Within r2SCAN, Sc2SnS4 (Cmcm) is found to have an average volume per atom of 21.5 Å^3/atom.

Within rev-vdW-DF2, AsCl5 (C2/m, No. 12) (pressurized to 2 GPa) is found to have an average volume per atom of 23.7 Å^3/atom.

Within HSE06+D3, C18H10Cl2O2Se2 (P-1) is found to have an average volume per atom of 11.8 Å^3/atom.

anti-CdI2-type Ti2O (P-3m1) (-1% uniaxial strain along [1-100]) was studied in GFN1-xTB (tight binding), where its average volume per atom equals 12.5 Å^3/atom.

CaAgSn2 (P4/nmm) was studied in PET-MAD-S 1.6 (machine-learned potential), where its average volume per atom equals 24.9 Å^3/atom.

Within PET-OMat-S (machine-learned potential), MnTi2CrZr2 (Cmcm, No. 63) is found to have an average volume per atom of 16.7 Å^3/atom.

Within PBEsol, TiHgCu2S4 (I-42m, No. 121) (uniaxial strain ε = +2.25% along [100]) is found to have an average volume per atom of 19.7 Å^3/atom.

Within PBEsol, LiAg8 (P-3m1, No. 164) (uniaxial strain ε = -1.5% along [0001]) is found to have an average volume per atom of 16.4 Å^3/atom.

Within r2SCAN, AlLaS3 (R-3c, No. 167) (uniaxial strain ε = -3% along [1-100]) is found to have an average volume per atom of 20.4 Å^3/atom.

Within r²SCAN+SOC, Rh8V (I4/mmm, No. 139) (pressurized to 6 GPa) is found to have an average volume per atom of 13.3 Å^3/atom.

ZrSe3 (P21/m) (+3% biaxial strain in the (001) plane) was studied in rev-vdW-DF2, where its average volume per atom equals 24.9 Å^3/atom. As measured, unstrained ZrSe3 (P21/m) has a volume of 23.89 Å³/atom (diffraction).

Zr8FeCoZn2 (I4/mmm) was studied in PET-OMat-S (machine-learned potential), where its average volume per atom equals 19.4 Å^3/atom.

Co2Al2Ge (P-3m1) was studied in r2SCAN, where its average volume per atom equals 13.2 Å^3/atom.

Within r²SCAN+rVV10, NiTiSi3 (Cmmm, No. 65) is found to have an average volume per atom of 14.1 Å^3/atom.

ordered NaAl0.5Ga0.5S2 (C2, No. 5) was studied in LDA, where its average volume per atom equals 19.9 Å^3/atom.

Pt3Mo (P63/mmc, No. 194) was studied in MS-B86bl, where its average volume per atom equals 15.0 Å^3/atom.

BiNiAu5 (P4/mmm, No. 123) was studied in HSE06, where its average volume per atom equals 19.3 Å^3/atom.

FrKNaP (P-3m1) was studied in HSE06, where its average volume per atom equals 39.9 Å^3/atom.

Within rVV10, C18H8B2N4O4 (P-1) is found to have an average volume per atom of 11.1 Å^3/atom. Experiment gives it a volume of 11.64 Å³/atom (173 K, diffraction).

Within MEAM (force field), Fe4CoNi3 (P4mm) (+2% biaxial strain in the (100) plane) is found to have an average volume per atom of 11.8 Å^3/atom.

Within r2SCAN, PdAg2S (Cmcm) is found to have an average volume per atom of 17.4 Å^3/atom.

Within HSE06, Ba4SbTe2I (P2) is found to have an average volume per atom of 44.6 Å^3/atom.

BaCa6 (R-3) was studied in HSE06, where its average volume per atom equals 47.0 Å^3/atom.

Pb4H6Cl10Si4 (P-1, No. 2) (uniaxial strain ε = -3.6% along [100]) was studied in HSE06+D3(BJ), where its average volume per atom equals 24.2 Å^3/atom.

InAlPSb (P2221) was studied in optPBE-vdW, where its average volume per atom equals 28.2 Å^3/atom.

Within r²SCAN+rVV10, AlCo2AgTe4 (I-42m, No. 121) (remark: not the ground state; doubtful) is found to have an average volume per atom of 25.8 Å^3/atom.

ordered Ga0.75Al0.25P0.25As0.75 (Pmm2, No. 25) (uniaxial strain ε = -3% along [100]) was studied in r2SCAN, where its average volume per atom equals 21.8 Å^3/atom.

Within PET-MAD-S 1.6 (machine-learned potential), Ga2AuPtLa (P4/nmm, No. 129) is found to have an average volume per atom of 20.2 Å^3/atom.

InFeCe3 (Pm-3m, No. 221) was studied in PET-OMat-S (machine-learned potential), where its average volume per atom equals 26.3 Å^3/atom.

Within HSE06, CoV11 (Immm, No. 71) is found to have an average volume per atom of 12.7 Å^3/atom.

LaSO (Cmce, No. 64) was studied in mBEEF, where its average volume per atom equals 19.6 Å^3/atom. Experimentally, LaSO (Cmce) has a volume of 19.43 Å³/atom (diffraction).

CuPtCo2 (Pmmm, No. 47) was studied in PBEsol, where its average volume per atom equals 12.0 Å^3/atom.